Sr3Fe2O4Cl2 (I4/mmm): theory against experiment

### Lattice constant a
| source | value | notes |
|---|---|---|
| r²SCAN | 4.003 Å | calculated |
| experiment | 4.01 Å | - |

### Néel temperature
| source | value | notes |
|---|---|---|
| r²SCAN linear response, Monte Carlo | 376 K | calculated |
| r²SCAN | 377 K | calculated |
| experiment | 378 K | - |

### Lattice constant c
| source | value | notes |
|---|---|---|
| r²SCAN | 22.09 Å | calculated |
| experiment | 22.65 Å | - |